[r²SCAN+rVV10] Cs2KSb2Br9 (P-3m1): bulk modulus = 16 GPa
[r²SCAN+rVV10] MoSb7As24Te48 (Cm): bulk modulus = 23 GPa
[r²SCAN+rVV10] Pd2Se (Pnma, no. 62): bulk modulus = 124 GPa
[r2SCAN] Ni3ZnSi2 (P1, no. 1): bulk modulus = 191 GPa
[r²SCAN+rVV10] Bi2OSe2 (P4/nmm): bulk modulus = 65 GPa
[r²SCAN+U+rVV10] AlMoO3 (P21/m): bulk modulus = 122 GPa
[r²SCAN+rVV10] RbRh2Sb2 (I4/mmm, no. 139): bulk modulus = 44 GPa
[r2SCAN] AuGa26As27 (F-43m, no. 216): bulk modulus = 72 GPa
[r²SCAN+rVV10] Ag2InGaSe4 (I-4, no. 82): bulk modulus = 56 GPa
[r²SCAN+rVV10] Pr4SbTe3 (I4/mmm, no. 139): bulk modulus = 62 GPa
[r2SCAN] orthorhombic gadolinium manganite: bulk modulus = 164 GPa; vs experiment: bulk modulus = 175 GPa (orthorhombic perovskite, 300 K, synchrotron powder XRD in DAC)
[r²SCAN+U+rVV10] Ti2WO6 (P-31m, no. 162): bulk modulus = 240 GPa
[r2SCAN] La3Pd2Al9 (Immm): bulk modulus = 80 GPa
[r2SCAN] Pd2InAl (P4/mmm): bulk modulus = 146 GPa
[r²SCAN+rVV10] BaAu2Bi2 (P2_1/m, no. 11): bulk modulus = 64 GPa
[r²SCAN+rVV10] PtSeS (P3m1, no. 156): bulk modulus = 49 GPa
[r2SCAN] AcPt2In (P6_3/mmc, no. 194): bulk modulus = 95 GPa
[r2SCAN] Sr7Co6O19 (P2/c, no. 13): bulk modulus = 117 GPa
[r²SCAN+rVV10] CdIn4P4Se (R3m): bulk modulus = 67 GPa
[r2SCAN] Y4BiSe2 (Cmcm, no. 63): bulk modulus = 71 GPa
[r2SCAN] KGd(CO3)2 (Pmc2_1, no. 26): bulk modulus = 61 GPa
[r²SCAN+U] AgMn6(P3O10)(P2O7)2 (P21/m): bulk modulus = 96 GPa
[r²SCAN+rVV10] Mg4Pd5Sb4 (P-43m, no. 215): bulk modulus = 100 GPa
[r2SCAN] Ti5TaN6 (C2/m, no. 12): bulk modulus = 303 GPa
[r²SCAN+rVV10] LiCN (Pnma): bulk modulus = 7 GPa
[r²SCAN+rVV10] Sn3As2Te2S4 (R-3m, no. 166): bulk modulus = 44 GPa
[r2SCAN] La3AsS3 (P2_13, no. 198): bulk modulus = 73 GPa
[r2SCAN] Y3RuCu2 (P4/mmm, no. 123): bulk modulus = 86 GPa
[r2SCAN] MoCrC (P2_1/c, no. 14), ISPIN = 1: bulk modulus = 294 GPa
[r2SCAN] Pr2PtZn (P2_1/m, no. 11): bulk modulus = 68 GPa
[r2SCAN] Ti8C2N3 (R-3m, no. 166): bulk modulus = 199 GPa
[r2SCAN] ordered Zr0.75Ti0.25As (Pm-3m, no. 221): bulk modulus = 119 GPa